Calculated properties

At the PET-OMat-S (machine-learned potential) level, Cs2ThI6 (Fm-3m) shows a bulk modulus of 7 GPa.

At the PET-MAD-S 1.6 (machine-learned potential) level, Ca3Ag2Ga (P4/mmm) ((100) plane strained biaxially by +1%) shows an energy relative to the unstrained cell of 0.838 meV/atom and a mean in-plane stress, positive in tension of 0.592 GPa.

According to GFN1-xTB (tight binding), SnSi7C2Ge6 (R3m) ((0001) plane strained biaxially by +0.8%) has a calculated band gap of 0.0 eV.

At the GW (G0W0@r2SCAN) level, CuInSi2O6 (R3) (+1% biaxial strain in the (0001) plane, other dimensions held) shows a calculated smallest direct gap of 2.214 eV.

At the r2SCAN level, CrAuPd6 (P4/mmm) (remark: not the ground state) shows a net moment of 0.4 μB/atom.

At the SCAN+rVV10 level, MgCu2SiSSe3 (Cm) (+1.6% biaxial strain in the (001) plane, other dimensions held) shows a mean electron mass of 0.17 m_e.

At the HSE06 level, Ti2GeN (R-3m) shows a lowest optical phonon at the zone centre (negative if imaginary) of 116.5 cm⁻¹.

According to HSE06+D3, C5H13Cl3N2Mn (P21) has a mean distance from the Mn site to its 5 nearest neighbours of 2.364 Å.

According to PBEsol, MnFe3 (P2/m) has a density of states within about 0.2 eV of the Fermi level of 1.077 states/eV per atom, a mean Fermi velocity of 2.754 10⁵ m/s, a spin polarisation near the Fermi level of 42.96 % and a largest spin moment on one atom of 2.089 μB.

According to PBEsol+DMFT, V3IrN (Pm-3m) has a largest lasting moment of a d shell in the paramagnet of 0.242 μB, a largest instantaneous moment of a d shell of 1.835 μB and a mass enhancement of the quasiparticles of 1.318.

According to r2SCAN, NaCl-type HgSe has a volume of 24 Å³/atom. Experimentally, HgSe (F-43m) has a volume of 28.15 Å³/atom (diffraction).

At the CHGNet 0.3.0 (machine-learned potential) level, CaCoNi3O8 (R-3m) shows a shear modulus (Hill average) of 15.43 GPa, a Young's modulus (Hill average) of 43.03 GPa, an elastic constant C11 of 148.6 GPa, an elastic constant C12 of 82.60 GPa, an elastic constant C13 of 34.73 GPa and an elastic constant C33 of 72.66 GPa.

At the PET-MAD-S 1.6 (machine-learned potential) level, Fr2TeCl6 (Fm-3m) shows a lowest optical phonon at the zone centre (negative if imaginary) of -35.25 cm⁻¹.

According to PBEsol, La4FeCuCo2Ge8 (Cm) (biaxially strained by -4.5% in the (001) plane, cell otherwise fixed) has a density of states within about 0.4 eV of the Fermi level of 0.529 states/eV per atom, an energy relative to the unstrained cell of 60.52 meV/atom and a mean in-plane stress, positive in tension of -12.73 GPa.

At the r2SCAN level, 2H-LiTaS2 shows a volume of 16 Å³/atom.

According to SevenNet-l3i5 (machine-learned potential), Hg5S3SeTe (R3m) has a lowest optical phonon at the zone centre (negative if imaginary) of -99.72 cm⁻¹.